[HSE06] MgFeGaTe4 (space group No. 6): calculated band gap = 1.0 eV
[r2SCAN] SrIrIn (space group No. 62), spin polarisation off: energy of formation = -0.4 eV per atom
[DD-r2SCANH with spin-orbit coupling] rock-salt strontium sulfide (space group No. 225): calculated band gap = 4.3 eV [observed: band gap 4.1 eV]
[PBE] BaLaScO4 (space group No. 39): net moment = 0.0 μB per atom
[r2SCAN+rVV10] Bi2O2(SeO3) (space group No. 36): volume = 15 Å³ per atom [observed: Bi2O2(SeO3) (Aem2): volume 15.91 Å³/atom (293 K, diffraction)]
[PBE] Fe2CrGe (space group No. 139): largest atomic moment = 1.46 μB, magnetisation = 0.00 T, size of the spin polarisation at Fermi level = 0.0 %, lead of parallel spins over the best other order = -20 meV per magnetic atom
[r2SCAN] Lu4MgCo2Cd2 (space group P2/m): volume = 22 Å³ per atom
[HSE06] CsPrHgSe3 (space group No. 63) (remark: 4f levels left out): calculated least direct gap = 2.24 eV